First-principles data

sinoite (disilicon dinitride oxide), Co incorporated on the Si sublattice, 1 in 16 by hybrid DFT (HSE06) -> lattice constant a 8.944 Å, lattice constant b 5.522 Å, lattice constant c 4.882 Å, mean distance from the doped site to its 4 nearest neighbours 1.823 Å, change in volume per atom 1.395 %
InGa₂Sb₃ (Cc), Zn incorporated on the Ga sublattice (site 1 of 2), 1 in 12 by DFT (r2SCAN) -> lattice constant a 7.657 Å, lattice constant b 13.31 Å, lattice constant c 7.653 Å, mean distance from the doped site to its 4 nearest neighbours 2.627 Å, change in volume per atom -0.331 %
Au₂CuSn (R3m), Pt incorporated on the Au sublattice (10-fold site), 1 in 16 by DFT (r2SCAN) -> lattice constant a 4.353 Å, lattice constant c 13.77 Å, mean distance from the doped site to its 10 nearest neighbours 2.796 Å, change in volume per atom -0.553 %
ordered GeS₁.₅Se₀.₅ (Cm), P incorporated on the S sublattice (site 2 of 3), 16.7% P by r²SCAN+D3(BJ) -> lattice constant a 11.18 Å, lattice constant b 5.932 Å, lattice constant c 5.311 Å, mean distance from the doped site to its 2 nearest neighbours 2.315 Å, change in volume per atom -2.354 %
CoNiCu₃, slab model of the (112̄0) surface, about 7 Å thick by DFT (PBEsol) -> lattice constant a 4.288 Å, lattice constant b 10.37 Å, mean distance to the nearest neighbour 2.387 Å, height between the outermost atoms 6.158 Å
Te (tellurium) (P3₁21) by DFT (r2SCAN) -> lattice constant a 4.603 Å, lattice constant c 5.913 Å, density 5.859 g/cm³, mean distance to the nearest neighbour 2.834 Å, shortest distance between two atoms 2.834 Å [lab value: a = 4.457, c = 5.927 Å (A8, hexagonal, 298 K), density 6.25 g/cm³ (hexagonal-rhombohedral)]
ordered Hf₀.₅Ti₀.₅Br₃ (P3̄1m), Se incorporated on the Br sublattice, 16.7% Se by r²SCAN+D3(BJ) -> lattice constant a 6.620 Å, lattice constant c 6.299 Å, mean distance from the doped site to its 2 nearest neighbours 2.476 Å, change in volume per atom 0.669 %
InS (indium(II) sulfide) (Pnnm), Bi incorporated on the In sublattice, 1 in 16 by DFT (r2SCAN) -> lattice constant a 4.494 Å, lattice constant b 11.02 Å, lattice constant c 3.984 Å, mean distance from the doped site to its 4 nearest neighbours 2.765 Å, change in volume per atom -0.707 %
AuInSn (P6₃mc) by DFT (r2SCAN) -> lattice constant a 4.538 Å, lattice constant c 8.187 Å
BeZn₃Te₄ (P3m1), Ag incorporated on the Be sublattice, 1 in 4 by DFT (r2SCAN) -> lattice constant a 4.257 Å, lattice constant c 14.08 Å, mean distance from the doped site to its 4 nearest neighbours 2.739 Å, change in volume per atom 1.681 %
Nb2VAu (P4/mmm) by DFT (r2SCAN) -> lattice constant a 3.241 Å, lattice constant c 6.368 Å
Sc6PAs5 (C2/m), Ge substituting for As (site 3 of 3), 1 in 20 by DFT (r2SCAN) -> lattice constant a 6.676 Å, lattice constant b 11.56 Å, lattice constant c 6.677 Å, mean distance from the doped site to its 6 nearest neighbours 2.726 Å, change in volume per atom 0.147 %
Ga4B3As7 (Cm) by DFT (r2SCAN) -> lattice constant a 6.485 Å, lattice constant b 3.744 Å, lattice constant c 21.79 Å
Ag₂SiTe₃ (Cc) by DFT (r2SCAN) -> lattice constant a 7.523 Å, lattice constant b 13.53 Å, lattice constant c 7.471 Å, density 5.707 g/cm³, mean distance to the nearest neighbour 2.599 Å, β of the conventional cell 106.5 °
Mg₃La₄ (P2/m) by DFT (PBEsol) -> lattice constant a 6.086 Å, lattice constant b 6.571 Å, lattice constant c 6.087 Å
Li₂MnBr₅ (Cm), Ge incorporated on the Mn sublattice, 1 in 4 by DFT (r2SCAN) -> lattice constant a 10.45 Å, lattice constant b 8.477 Å, lattice constant c 6.200 Å, mean distance from the doped site to its 5 nearest neighbours 2.426 Å, change in volume per atom 1.520 %
MgCd₅Te₆ (R3), vanadium incorporated on the Cd sublattice (site 1 of 3), 1 in 10 by DFT (r2SCAN) -> lattice constant a 8.002 Å, lattice constant c 22.54 Å, mean distance from the doped site to its 4 nearest neighbours 2.740 Å, change in volume per atom -0.852 %
CsNaSe (P4/nmm), Cd incorporated on the Na sublattice, 1 in 8 by DFT (r2SCAN) -> lattice constant a 4.991 Å, lattice constant c 8.184 Å, mean distance from the doped site to its 4 nearest neighbours 2.980 Å, change in volume per atom 0.760 %
CsCdN3O6 (R3) by hybrid DFT (HSE06) -> lattice constant a 7.821 Å, lattice constant c 9.501 Å [lab value: a = 7.731, c = 9.417 Å (diffraction)]
AgZnGaS3 (Cm) by hybrid DFT (HSE06) -> lattice constant a 12.99 Å, lattice constant b 3.820 Å, lattice constant c 5.688 Å, density 4.433 g/cm³, mean distance to the nearest neighbour 2.325 Å, β of the conventional cell 115.9 °
Cd₃BeS₂Te₂ (Pm) by hybrid DFT (HSE06) -> lattice constant a 7.296 Å, lattice constant b 4.227 Å, lattice constant c 7.438 Å, density 5.136 g/cm³, mean distance to the nearest neighbour 2.415 Å, mean distance from Cd to its 4 nearest neighbours 2.667 Å
zircon (ZrSiO₄), Ta incorporated on the Zr sublattice, 1 in 8 by DFT (r2SCAN) -> lattice constant a 6.621 Å, lattice constant c 5.970 Å, mean distance from the doped site to its 8 nearest neighbours 2.170 Å, change in volume per atom -0.388 %
Cu₂SnTe₃ (Cm), Li incorporated on the Sn sublattice, 1 in 5 by DFT (r2SCAN) -> lattice constant a 7.445 Å, lattice constant b 12.94 Å, lattice constant c 4.282 Å, mean distance from the doped site to its 4 nearest neighbours 2.711 Å, change in volume per atom -1.983 %
InCrS₃, Cl incorporated on the S sublattice (next to 1 Cr and 2 In) in a sheet, 1 in 12 by DFT (r2SCAN) -> lattice constant a 3.728 Å, lattice constant b 6.216 Å, height between the outermost atoms 7.079 Å, mean distance from the doped site to its 3 nearest neighbours 2.780 Å, change in area per atom 0.330 %